Computed values

1. Bi3TeS2 (P-3m1, #164): M11 theoretical direct band gap 2.933 eV
2. Fe2Pt6CuAg (Cm): PBEsol+SOC magnetization M 0.76 μB per atom
3. Zn4NaAs3 (R-3m, #166), uniaxial strain ε = +1.6% along [11-20]: hybrid DFT (HSE06) lattice constant c 32.84 angstrom, crystallographic density Dx 5.097 g cm⁻³, mean nearest-neighbor separation 2.554 angstrom, shortest Zn–X distance (X in the first shell) 2.452 angstrom, longest Zn–neighbour distance in the first coordination sphere 2.647 angstrom, average transverse strain -0.399 %; vs experimental value: unstrained Zn4NaAs3 (R-3m): a = 4.169, c = 32.86 Å (200 K, diffraction)
4. MnCrO3 (Pna2_1, #33): PBE+U theoretical k-mesh bandgap (can be wider than the actual bandgap, values under 0.1 eV given as 0) 0.25 eV
5. PbAgTeF (P4/nmm): DFT (r2SCAN) E_form -1.11 eV/atom
6. hexagonal diamond Si (P63/mmc), +1.5% shear strain between [11-20] and [0001]: DFT (r2SCAN) mh* (harmonic average over directions) 0.261 m₀, total energy per atom referenced to zero strain 0.758 meV per atom, τ 0.804 GPa; vs experimental value: unstrained Si (Fd-3m): hole mass = 0.52 m_e
7. SnGe3Se3Te (Pm), +2.25% shear strain between [010] and [100]: GW (G0W0 from PBE) theoretical direct band gap 0.976 eV
8. Ir2Cu2Ag2Ni (P1, #1), P1-ordered, unlike-pair fraction 46%: r2SCAN+rVV10 density of states within about 0.4 eV of the Fermi energy 0.808 states/eV per atom
9. C7H5Br2NO2 (P-1, #2), uniaxial strain ε = -1% along [010]: M05-2X theoretical bandgap 6.40 eV
10. AlRbS2 (C2/c, #15): r2SCAN+D3(BJ) median photon energy hν for optical transitions 7.816 eV
11. HfTaW2C4 (C2/m): DFT (r2SCAN) density of states within about 0.2 eV of the Fermi energy 0.201 states/eV per atom
12. CoMoTaTi (Imm2, #44): DFT-LDA (remark: doubtful: it includes the strain energy of another functional's geometry) E_form -0.06 eV/atom
13. Al2GaCr (I4/mmm, #139): DFT (r2SCAN) magnetization M 0.00 μB per atom
14. FeSCl7 (P1): rev-vdW-DF2 theoretical bandgap 1.08 eV
15. Nb2BaO6 (Pmma, #51), (001) in-plane biaxial strain of +1.2%: hybrid DFT (HSE06) theoretical bandgap 3.18 eV; vs experimental value: unstrained Nb2BaO6 (C2221): band gap = 3.77 eV (powder, diffuse reflectance)
16. 8H-SiC, strained +1.8% in shear between [11-20] and [1-100]: evGW0@r2SCAN energy at which optical absorption first reaches 10 per micrometre 5.621 eV, reflectance R at λ = 589 nm 19.07 %, RI at 589 nm 2.550, imaginary refractive index (589 nm) 0.000, RI at 193 nm 3.724, imaginary refractive index (193 nm) 0.579; vs experimental value: unstrained SiC (trigonal): refractive index = 2.654 (293 K)
17. Fe3UB2 (P6/mmm, #191), (0001) in-plane biaxial strain of +3%: DFT (PBEsol) cell volume per atom 10.7 Å3/atom; vs experimental value: unstrained Fe3UB2 (P6/mmm): volume = 11.04 Å³/atom (diffraction)
18. Nb2SrBa3O9 (P-3m1, #164), uniaxial strain ε = -1.2% along [11-20]: DFT (r2SCAN) total energy per atom referenced to zero strain 1.252 meV per atom, uniaxial stress σ (positive in tension) -1.953 GPa
19. TaRb3Te4 (I-43m, #217), (001) in-plane biaxial strain of +2.4%: SevenNet-0 (machine-learned potential) total energy per atom referenced to zero strain 2.742 meV per atom, mean biaxial stress (tension positive) 0.421 GPa
20. C7H8N2O2 (P-1, #2): r2SCAN+D3(BJ) mh* (harmonic average over directions) 2.994 m₀
21. low cristobalite (SiO2): DD-RSH-CAM theoretical direct band gap 10.73 eV; vs experimental value: SiO2 (P42/mnm): optical gap = 8.75 eV (single crystal, 290 K, optical absorption threshold)
22. Sn2VTiS8 (P-3m1, #164): HSE06+D3(BJ) (remark: doubtful) theoretical bandgap 0.44 eV
23. RhHf (P4/mmm, #123), lattice fixed to that of NbRh: TM density of states within about 0.2 eV of the Fermi energy 0.847 states/eV per atom, ⟨vF⟩ 6.035 10⁵ m/s
24. VTlF8 (Amm2, #38), uniaxial strain ε = -1% along [001]: WC effective mass of electrons 0.48 m₀